| Compound | Symmetry | Case | Method | Remark | Result | experiment |
|---|---|---|---|---|---|---|
| Au$_2$CoGaSc$_4$ | R-3m, no. 166 | - | r2SCAN+rVV10 | - | cell volume per atom 18 Å3/atom | - |
| PdPt$_2$SbTe | P2$_1$/m, no. 11 | - | DFT-LDA | doubtful: the cells may differ in a second way, such as a distortion that only some of them made, so their differences needn't come from the stated change | DOS within ~0.2 eV of E$_F$ 0.490 states/eV per atom | - |
| monoclinic AgS$_2$Sb | C2/c, no. 15 | started as C2/c | r²SCAN | - | lattice constant a 12.78 Å; lattice parameter b 4.617 Å; lattice parameter c 13.26 Å; crystal density 5.043 g/cm^3; average nearest-neighbor distance ⟨d$_{NN}$⟩ 2.455 Å; interaxial angle β in the conventional cell 98.63 degrees | a = 12.859, c = 13.227 Å (295 K, powder XRD, on the paper's own axes), density = 5.29 g/cm³ (miargyrite, calculated from X-ray cell) |
| Au$_5$Pt | P-62m, no. 189 | - | GGA-PBEsol | - | bulk modulus B 190 GPa | - |
| SSe$_3$ | C2, no. 5 | C2 order with 50% unlike pairs | HSE06+D3 | - | calculated band gap E$_g$ 2.3 eV | - |
| Mo$_3$Nb$_5$ | P4/mmm, no. 123 | - | DFT-LDA | - | reflectivity at 589 nm 61.19 %; refractive index at 589 nm 3.671; extinction coefficient k at 589 nm 4.002; refractive index at 193 nm 0.953; extinction coefficient k at 193 nm 3.126 | - |
| HfNi4S4 | I-42m | - | PBEsol+DMFT | - | maximum PM-phase persistent d-shell moment 0.505 Bohr magnetons; maximum instantaneous local moment of a d shell 1.055 Bohr magnetons; quasiparticle mass enhancement factor m*/m$_b$ 2.826 | - |
| C$_{16}$H$_{11}$ClO | P1, no. 1 | +1% biaxial strain in the (001) plane | r2SCAN+D3(BJ) | - | hole effective mass (harmonic mean over directions) 2.747 m_e; elastic strain energy 0.109 meV/atom; average in-plane stress (tensile positive) 0.176 GPa | - |